DFT results

KNa<sub>2</sub>Cl<sub>3</sub> (Immm, no. 71) | GGA-PBEsol (remark: without LO-TO splitting) | highest zone-center phonon 212 cm⁻¹
t-ZrO<sub>2</sub>, uniaxially strained by -1.5% along [001] | rigid-ion Morse (force field) (remark: doubtful: this method may have relaxed the cell to another structure than the given one) | energy relative to the unstrained cell 5.035 meV/atom | uniaxial stress, positive in tension -9.828 GPa
Cd<sub>2</sub>Zn<sub>2</sub>S<sub>3</sub>Se (P3m1, no. 156), ε<sub>biax</sub> = +3% in the (0001) plane | DFT-LDA | computed band gap 0.95 eV
ZnHg5Te6 (P31m) | Stillinger-Weber (force field) | elastic constant C44 13.82 GPa | Poisson's ratio (Hill average) 0.344 | longitudinal speed of sound in a polycrystal 2.883 km/s | transverse speed of sound in a polycrystal 1.407 km/s | elastic Debye temperature 147.1 K
Cu<sub>2</sub>AuAl (Fm-3m, no. 225), under 7.5 GPa pressure | EAM (force field) | volume 13.2 Å³ per atom
CuIn2Te4 (I-4) | GGA-PBEsol | lattice constant a 5.983 Å | lattice constant c 12.02 Å | density 6.202 g/cm³ | mean distance to the nearest neighbour 2.616 Å | shortest distance from In to its first shell of neighbours 2.795 Å | longest distance from In to its first shell of neighbours 2.809 Å
CrTaSe<sub>4</sub>, sheet | RPBE | magnetic moment 0.45 μB per atom
4H-Ge (P63/mmc), -2% biaxial strain in the (0001) plane | PW91 (remark: without LO-TO splitting) | highest zone-center phonon 287 cm⁻¹; vs observed: Ge (Fd-3m): highest zone-centre phonon = 300 cm⁻¹ (at room temperature, by Raman spectroscopy, on intrinsic Ge)